Simulation summary

Ag2MnS6Sb2 in C2/m | HSE06 | net spin moment: 0.43 μ_B/atom
Ca4CuO5 in I4/m, fixed Ca4AgO5 cell | r2SCAN | density of states within about 0.2 eV of the Fermi energy: 0.326 states/eV per atom | spin polarisation in the vicinity of the Fermi level: -99.99 % | maximum site-projected spin moment: 0.567 μB
α-MnMoO4-type CrO4V, under an applied pressure of 3 GPa | r2SCAN | volume per atom: 11.5 Å3/atom; vs expt.: CrO4V (C2/m) at ambient pressure: volume 11.66 Å³/atom (293 K, diffraction)
HfZr2In in P4/mmm | PBEsol | softest optical mode frequency at q = 0 (negative if unstable): 120.8 cm-1
fcc Ir in Fm-3m, under biaxial strain of +1.5% in the (110) plane | LDA | volume per atom: 14.1 Å3/atom; vs expt.: unstrained Ir (Fm-3m): volume 14.15 Å³/atom (diffraction)
CV2Zr in Cmcm | r2SCAN | mass per unit volume: 6.623 g/cm3 | average nearest-neighbor distance: 2.281 Å | unit-cell parameter a: 3.175 Å | unit cell dimension b: 9.247 Å | unit-cell parameter c: 7.005 Å | avg. NN distance at the Zr site (15 neighbors): 2.867 Å
BaRb2Se4Si in I-42m | SG4 (remark: doubtful) | directional harmonic mean hole mass ⟨1/mh*⟩⁻¹: 1.381 mₑ
B3Ga2InN6 in P-62m | LDA (remark: doubtful: it includes the strain energy of another functional's geometry) | ΔHf: 0.45 eV atom⁻¹
Al7AsP2Sb4 in R3m | PET-MAD-S 1.6 (machine-learned potential) | ΔHf: -0.38 eV atom⁻¹
Cu2FePd8 in C2/m, under biaxial strain of -1% in the (001) plane | MACE-MPA-0 (machine-learned potential) | strain energy per atom: 2.236 meV atom⁻¹ | average in-plane stress (tensile positive): -2.478 GPa
CoCu6Ni in Cmmm | PET-OMat-S (machine-learned potential) | ΔHf: 0.08 eV atom⁻¹
Bi2Ge3Te6 in R3m, under an applied pressure of 2 GPa | optPBE-vdW | volume per atom: 30.5 Å3/atom; vs expt.: Bi2Ge3Te6 (R3m) at ambient pressure: volume 28.37 Å³/atom (diffraction)
Co5Cu3 in R-3m | r2SCAN | density of states within about 0.2 eV of the Fermi energy: 0.698 states/eV per atom | spin polarisation in the vicinity of the Fermi level: -59.19 % | maximum site-projected spin moment: 1.932 μB
ordered Al0.5Ga0.5PTe2Se2 in P1 | r2SCAN | conduction-band effective mass: 0.62 mₑ
Co4InNi in P-6m2 | HSE06 (remark: doubtful) | volume per atom: 14.1 Å3/atom
MoSbF6 in R-3, on the lattice of MoBiF6 | MGGAC | maximum site-projected spin moment: 2.618 μB
CCrFe2Sn in P4/mmm, under biaxial strain of -1% in the (001) plane | HSE06 | net spin moment: 1.37 μ_B/atom
CuNi2Sc3 in P-3m1 | MACE-MPA-0 (machine-learned potential) (remark: without LO-TO splitting) | highest Γ-point phonon frequency: 210 cm-1
IrNiAg3Pt2 in Cm | r2SCAN | mass per unit volume: 14.85 g/cm3 | average nearest-neighbor distance: 2.681 Å | unit-cell parameter a: 9.238 Å | unit cell dimension b: 2.757 Å | unit-cell parameter c: 8.496 Å | conventional unit-cell parameter β: 94.45 °
TaTiPtAl3 in P-3m1, P-3m1 order with 62% unlike pairs | vdW-DF3-opt1 (remark: doubtful: it includes the strain energy of another functional's geometry) | total-energy difference E − E(ordered P63mc): -6.228 meV atom⁻¹
Al4CoNiRu2 in P4mm | r2SCAN | elastic modulus C33: 350.7 GPa | elastic modulus C44: 128.9 GPa | Voigt-Reuss-Hill Poisson ratio ν_VRH: 0.254 | polycrystalline longitudinal elastic wave velocity vl: 7.077 km s⁻¹ | speed of sound (shear waves, polycrystal): 4.067 km s⁻¹ | ΘD (elastic): 580.1 K
Ag12AuCu in Cmmm, ε_[100] = -0.5%, uniaxial | r2SCAN | maximum first-shell Au–neighbour separation r_max: 2.876 Å
Al3Ir7 in C2/m | PBEsol | ΔHf: -0.42 eV atom⁻¹
CrNbSe5 in P2_1/m | r²SCAN+rVV10 | net spin moment: 0.41 μ_B/atom
Ca2InPt2 in C2/c, under biaxial strain of +0.5% in the (100) plane | HSE06 | density of states within about 0.2 eV of the Fermi energy: 0.276 states/eV per atom | strain energy per atom: 0.397 meV atom⁻¹ | average in-plane stress (tensile positive): 0.545 GPa
B5Bi2PSb2 in I-4m2 | N12 | density of states within about 0.2 eV of the Fermi energy: 0.038 states/eV per atom
Sc3Ru4Sb in R-3m | SevenNet-0 (machine-learned potential) | elastic modulus C44: 51.75 GPa | Voigt-Reuss-Hill Poisson ratio ν_VRH: 0.359 | polycrystalline longitudinal elastic wave velocity vl: 5.289 km s⁻¹ | speed of sound (shear waves, polycrystal): 2.479 km s⁻¹ | ΘD (elastic): 327.0 K
Cu9Zn2 in C2/m | vdW-DF3-opt2 | density of states within about 0.4 eV of the Fermi energy: 0.291 states/eV per atom
BSb in P4_2/mnm | SOGGA11-X | calculated minimum direct band gap: 2.987 eV
C14H8Te2 in P2_1/c | r²SCAN+D4 | calculated minimum direct band gap: 2.119 eV
CoCl3 in R-3 | r²SCAN+rVV10 | bulk modulus B0: 31 GPa
FeGa3Ge2Sc3 in P-62m, under biaxial strain of -1% in the (10-10) plane | PBEsol | calculated electronic band gap: 0.00 eV